formula & space group & theory & remark & highest phonon wavenumber at q = 0 (without LO–TO splitting) [cm^-1] & lab value \\
\hline
pyrochlore Y$_{2}$Ti$_{2}$O$_{7}$ & Fd$\bar{3}$m, cubic & r2SCAN meta-GGA & without LO-TO splitting & 785 & - \\
BaSm$_{2}$O$_{4}$ & Pnma, orthorhombic & r2SCAN meta-GGA & without LO-TO splitting & 566 & - \\
MoB-type WB & - & r2SCAN meta-GGA & without LO-TO splitting & 648 & - \\
CaLa$_{2}$Se$_{4}$ & P2/m, monoclinic & r²SCAN+rVV10 & without LO-TO splitting & 208 & - \\
K2Ca(SO4)2·H2O & P21/m & r2SCAN meta-GGA & without LO-TO splitting & 3467 & - \\
Cs$_{5}$NaBi$_{2}$ & P6$_{3}$/mmc, hexagonal & r²SCAN+rVV10 & has imaginary modes; without LO-TO splitting & 237 & - \\
InAl$_{2}$SnS$_{6}$ & C2/c, monoclinic & r2SCAN meta-GGA & has imaginary modes; without LO-TO splitting & 465 & - \\
BiTeO$_{4}$ & Cc, monoclinic & r2SCAN meta-GGA & without LO-TO splitting & 743 & - \\
UO2(IO3)2 & P21/c & r2SCAN meta-GGA & without LO-TO splitting & 909 & - \\
ZrNb$_{2}$C$_{2}$ & Immm, orthorhombic & r2SCAN meta-GGA & without LO-TO splitting & 613 & - \\
Hf$_{7}$TiO$_{16}$ & P1, triclinic & r2SCAN meta-GGA & without LO-TO splitting & 752 & - \\
AlN & R3m, rhombohedral & r2SCAN meta-GGA & without LO-TO splitting & 873 & AlN (F-43m): highest zone-centre phonon = 646 cm⁻¹ (film, infrared spectroscopic ellipsometry) \\